Computed values

WZrSi in Ima2, orthorhombic | MS2 (remark: doubtful: it includes the strain energy of another functional's geometry) | formation energy from the elements: -0.33 eV per atom
cubic perovskite rubidium lead triiodide, in the CsPbI3 lattice | AM05 | CBM effective mass: 0.17 m_e
TaK2SbO6 in P4/mmm, tetragonal, pressurized to 4 GPa | PBEsol | calculated min. direct gap: 1.614 eV
ZrTi3Si4 in Pm, -3% uniaxial strain along [010] | PBE | N(E) within ~0.2 eV of E_F: 0.335 states/eV per atom | strain energy per atom: 9.461 meV atom⁻¹ | uniaxial stress σ (positive in tension): -6.036 GPa
chalcopyrite AIS in I-42d, tetragonal | PBE+D3 | calculated min. direct gap: 0.419 eV [measured: band gap 1.9 eV (chalcopyrite, direct, at unspecified low temperature, electroreflectance)]
Al2CuCo2Ni in P-4m2, tetragonal | PBEsol | formation energy from the elements: 0.18 eV per atom
Co3PtGeSi3 in Pm, monoclinic | MACE-MPA-0 (machine-learned potential) | lowest optical phonon frequency at Γ (imaginary shown as negative): 94.87 1/cm
In5AlN6 in P3m1 | PET-OMAD-S+D3(BJ) (machine-learned potential) | formation energy from the elements: -0.26 eV per atom
bronze-phase titania | Buckingham (force field) | average volume per atom: 11.9 Å³ per atom [measured: TiO2 (P42/mnm): volume 10.41 Å³/atom (diffraction)]
ordered W0.5Mo0.5 in Cmme, orthorhombic, (100) biaxial strain, ε = +1% | r2SCAN (remark: doubtful) | strain energy per atom: 4.887 meV atom⁻¹
CdNiY4 in F-43m, cubic | PBE | maximum site-projected spin moment: 0.000 μB
NbTi3C4 in P-43m, cubic, under uniaxial strain of -1% in the [110] direction | PBE | calculated energy gap: 0.00 eV
ordered Ba0.5Ca0.5HfO3 in P4/mmm, tetragonal | MACE-MPA-0 (machine-learned potential) | average volume per atom: 14.3 Å³ per atom
ordered Ga0.5In0.5P in P3m1, trigonal | PBEsol | average volume per atom: 22.7 Å³ per atom
ordered Ga0.25Al0.75As in P-3m1, trigonal, (11-20) biaxial strain, ε = -1.2% | PBEsol | lattice strain perpendicular to the (11-20) planes: 1.320 %
yttrium niobate in P-4m2, tetragonal, pressurized to 3 GPa | MACE-MPA-0 (machine-learned potential) | average volume per atom: 11.6 Å³ per atom [measured: YNbO4 (C2/c) at ambient pressure: volume 12.22 Å³/atom (diffraction)]
Mg5ZnO6 in P2/m, -1.2% uniaxial strain along [001] | SevenNet-l3i5 (machine-learned potential) | strain energy per atom: 1.111 meV atom⁻¹ | uniaxial stress σ (positive in tension): -3.069 GPa
BiPb in C2/m, monoclinic, under uniaxial strain of -0.5% in the [100] direction | PET-OMAD-S (machine-learned potential) (remark: doubtful: it relaxed to a cell whose proportions differ from the given one's by over 8%) | strain energy per atom: 0.052 meV atom⁻¹ | uniaxial stress σ (positive in tension): -0.107 GPa
PbZrO3 in Pm-3m, at 5 GPa | PBE | isotropic Poisson ratio (VRH): 0.293 | aggregate compressional wave velocity V_P: 6.028 km/s | polycrystalline transverse sound velocity: 3.260 km/s | θ_D from elastic constants: 445.5 K
CdHgSTe in Pmm2, -1% biaxial strain in the (001) plane | PBE | average volume per atom: 31.0 Å³ per atom
Lu2GdNi6Al9 in P6/mmm | PBE+U | magnetic moment: 0.40 Bohr magnetons per atom
InBN2 in Pmn21 | MACE-MPA-0+D3(BJ) (machine-learned potential) | average volume per atom: 9.5 Å³ per atom
strontium zirconium oxide in Pm-3m, cubic, pressurized to 5 GPa | BLYP | calculated min. direct gap: 3.725 eV
GeSi3C3Sn in P3m1 | GFN1-xTB (tight binding) | elastic stiffness coefficient c33: 251.7 GPa | elastic stiffness coefficient c44: 20.90 GPa